First-principles data

r2SCAN+rVV10 run on CuGe2N3 (Cmc21) finished: magnetization M = 0.0 μB per atom
r2SCAN run on Zr2NS (P63/mmc) finished: formation enthalpy = -1.8 eV atom⁻¹
r2SCAN+U+rVV10 run on TiO2-II (Pbcn) finished: modulus of rigidity (G) = 100 GPa, E = 262 GPa; vs measured: TiO2 (phase not stated): shear modulus 112 GPa; TiO2 (rutile, P42/mnm): Young's modulus 293 GPa
r2SCAN+rVV10 run on HfZr2Cl6 (Cm), (011) surface (remark: may be polar) finished: E_surf = 0.7 J m⁻²
r2SCAN run on SrAg2O4 (P42/mmc) finished: formation enthalpy = -1.0 eV atom⁻¹
r2SCAN run on TiRu4Ga5 (P-3m1) finished: modulus of rigidity (G) = 48 GPa, E = 130 GPa
r2SCAN run on ZrZnSi (Pnma), (210) surface, slab: large finished: DFT-r2SCAN adsorption energy of atomic hydrogen = -0.30 eV
r2SCAN run on La2AcBC2N (Cmcm), (010) surface finished: vacuum work function = 1.8 eV
HSE06 with spin-orbit coupling where it matters, at 300 K run on AgGe(NH3)I3 (Cc), carriers: holes finished: HSE06 hole DOS mass = 0.47 m_0
derived from HSE06, and from the study of self-trapping (r2SCAN, with the carrier's self-interaction removed), with any spin-orbit correction run on CsNaSbClF6 (Cmc21) finished: theoretical band gap (including any spin-orbit correction) minus the self-trapped electron level depth = 2.37 eV
r2SCAN run on CaY7Ag2GeSi6As3 (Cm), (42-1) surface finished: E_surf = 0.9 J m⁻²
r2SCAN run on Cu2HgSnSe3S (Cm) finished: density = 6.24 g/cm^3, E_compound − E_competing phases = 11 meV/atom, cohesion energy = 3.10 eV atom⁻¹
r2SCAN run on KIrPtSiAs (Imm2) finished: magnetization M = 0.0 μB per atom
r2SCAN run on LiC2 (P6/mmm), (11-21) surface (remark: perhaps lowered by a distortion) finished: E_surf = 0.3 J m⁻²
r2SCAN+U run on MnVO4 (C2/c) finished: modulus of rigidity (G) = 50 GPa, E = 122 GPa
HSE06 run on CdSiP2 (Pna21) finished: theoretical minimum direct energy gap = 2.44 eV; vs measured: CdSiP2 (chalcopyrite, I-42d): smallest direct gap 2.75 eV (300 K, A, B, C transitions unresolved, electroreflectance)
r2SCAN run on Fe3Ge (Pm-3m), (110) surface finished: vacuum work function = 4.0 eV
r2SCANh run on Ag8CuMg15Ga7TiS32 (P1) finished: volume = 22 Å3/atom
HSE06 run on gamma-GaSe (R3m) finished: theoretical minimum direct energy gap = 1.61 eV; vs measured: band gap 2.01 eV (295 K, photoluminescence peak)
HSE06 run on NaLiV2Mo2O12 (C2/m) finished: theoretical band gap = 0.0 eV
r2SCAN run on V3W2Re2Os2Al (I4/mmm), (102) surface finished: vacuum work function = 4.6 eV
r2SCAN run on Rh5Pt2 (R-3m) finished: magnetization M = 0.0 μB per atom
r2SCAN run on BaMgBeAl2N4 (I4/m) finished: magnetization M = 0.0 μB per atom
r2SCAN run on GeB2O4 (R-3) finished: modulus of rigidity (G) = 37 GPa, E = 89 GPa